First-principles data

[GGA-PBEsol] cubic CdMgGa4O8 (F-43m, No. 216), +2% biaxial strain in the (001) plane, other dimensions held: calculated direct gap E_g,dir = 2.028 eV
[PET-OMAD-S (machine-learned potential)] delafossite silver indium oxide, -3.6% biaxial strain in the (10-10) plane: strain energy per atom = 31.87 meV per atom, direction-averaged in-plane stress σ_ip (positive for tension) = -9.938 GPa
[DFT-LDA] CsCl-type LaHg (Pm-3m, No. 221) (remark: without LO-TO splitting): highest Γ-point phonon frequency = 84 1/cm
[GGA-PBEsol] orthorhombic Pt2AgCu5 (Cmmm, No. 65), +1.5% biaxial strain in the (010) plane: longest Ag bond length in the first coordination shell = 2.745 Å, strain along the (010) plane normal = -2.116 %
[GLLB-SC] hexagonal ordered W0.5Mo0.5Te2 (P-6m2, No. 187), -2.25% biaxial strain in the (0001) plane, other dimensions held: directional harmonic mean hole mass ⟨1/m_h*⟩⁻¹ = 0.516 m₀
[PBE+U] monoclinic AuCoAsO4 (P2_1/c, No. 14): cell volume per atom = 17.0 Å³/atom
[Stillinger-Weber (force field)] rhombohedral ordered Cd0.5Hg0.5Se (R3m, No. 160): C44 = 22.25 GPa, Voigt-Reuss-Hill Poisson ratio ν_VRH = 0.298, speed of sound (longitudinal, polycrystalline) = 3.492 km/s, v_t (polycrystal) = 1.874 km/s, Debye temperature Θ_D from the average sound velocity = 205.4 K
[GGA-PBEsol] W2MoS6, atomically thin sheet, -1% biaxial strain in its plane: electron affinity χ = 3.87 eV
[GGA-PBE] cubic aluminum nitride (F-43m, No. 216), +1.6% uniaxial strain along [111]: calculated energy band gap = 3.24 eV; vs experiment: unstrained AlN (zincblende, F-43m): band gap = 5.34 eV
[GFN1-xTB (tight binding)] tetragonal ordered Sn0.0625Si0.4375Ge0.5 (P-4m2, No. 115), +4.5% shear strain between [001] and [100]: strain energy per atom = 6.350 meV per atom, shear stress = 1.921 GPa
[GGA-PBEsol] wurtzite lanthanum nitride: incompressibility = 92 GPa; vs experiment: LaN (Fm-3m): bulk modulus = 135.5 GPa (powder, high-pressure XRD)
[GGA-PBE] tetragonal SmPd2Al2 (I4/mmm, No. 139), on the lattice of SmPd2Ga2: magnetization M = 1.20 μ_B/atom
[DFT-LDA] tetragonal LuBiTi2O6 (P4/mmm, No. 123), at 6 GPa: DOS within ~0.2 eV of E_F = 0.571 states/eV per atom
[DFT-LDA] monoclinic TaSbO5 (Pm, No. 6), -1.6% biaxial strain in the (100) plane: directional harmonic mean hole mass ⟨1/m_h*⟩⁻¹ = 1.775 m₀, strain energy per atom = 6.271 meV per atom, direction-averaged in-plane stress σ_ip (positive for tension) = -4.237 GPa
[r²SCAN] cubic perovskite potassium tin iodide: cell volume per atom = 47.3 Å³/atom
[DFT-LDA] Sc3LaC (Pm-3m): cell volume per atom = 19.7 Å³/atom
[GGA-PBE] tetragonal perovskite barium titanate: E_form = -3.10 eV atom⁻¹; vs experiment: formation enthalpy = -1659.8 kJ/mol (298 K)
[GGA-PBEsol] tetragonal NbWAl6 (P4/mmm, No. 123), at 4 GPa: cell volume per atom = 14.9 Å³/atom
[GGA-PBE] orthorhombic ScRe2SiC (Cmcm, No. 63): calculated energy band gap = 0.00 eV
[HSE06@PBE] tetragonal CaSnCl4 (P4/nmm, No. 129), at 2 GPa: calculated energy band gap = 3.66 eV
[PET-OMat-S (machine-learned potential)] orthorhombic Cd2Hg2ZnTe5 (Imm2, No. 44): cell volume per atom = 35.1 Å³/atom
[SCAN] orthorhombic ordered CoGe0.5Si0.5 (Pmn2_1, No. 31) (remark: doubtful: it includes the strain energy of another functional's geometry): E_form = -0.33 eV atom⁻¹
[GGA-PBEsol] trigonal In3GaAl2N6 (P3m1, No. 156), P3m1 order with 12% unlike pairs: cell volume per atom = 13.1 Å³/atom
[MACE-MPA-0 (machine-learned potential)] monoclinic InCu7O4 (C2/m, No. 12), -2% biaxial strain in the (001) plane: lowest q = 0 optical phonon frequency ν_opt (minus sign if imaginary) = 35.29 1/cm
[GGA-PBEsol] cubic ordered Hf0.25Zr0.75C (Pm-3m, No. 221), -1% uniaxial strain along [111]: cell volume per atom = 12.5 Å³/atom
[DFT-LDA] Hg5Se2Te3 (I-4m2): E_form = -0.12 eV atom⁻¹
[DFT-LDA] hexagonal magnesium sulfide (P6_3mc, No. 186), -2.4% biaxial strain in the (0001) plane: strain along the (0001) plane normal = 2.248 %
[GGA-PBEsol] monoclinic ordered Mg0.25Cd0.75Te (Cm, No. 8), +2.4% biaxial strain in the (010) plane: unit-cell parameter a = 17.32 Å, length of lattice vector b = 4.467 Å, lattice parameter c = 8.088 Å, ρ_calc = 5.234 g/cc, mean NN distance = 2.814 Å, smallest first-neighbour distance of cadmium = 2.817 Å
[r²SCAN] Cd5SnS5Se (P3m1), at 0.5 GPa: unit-cell parameter a = 4.191 Å, lattice parameter c = 21.27 Å, ρ_calc = 4.722 g/cc, mean NN distance = 2.565 Å, mean distance d_avg of the 4 nearest atoms from the Sn site = 2.828 Å
[HSE06@PBE] SrPbZr2O6 (Pmm2): calculated direct gap E_g,dir = 4.856 eV
[rigid-ion Morse (force field)] monoclinic zirconia (P2_1/c, No. 14), +2.25% biaxial strain in the (001) plane: strain energy per atom = 19.46 meV per atom, direction-averaged in-plane stress σ_ip (positive for tension) = 11.51 GPa
[MACE-MPA-0 (machine-learned potential)] tetragonal YMn2Ge2C (P4/mmm, No. 123): isotropic shear modulus μ (Hill approximation) = 72.90 GPa, E_VRH = 187.1 GPa, C11 = 270.3 GPa, C12 = 97.89 GPa, C13 = 86.04 GPa, C33 = 220.6 GPa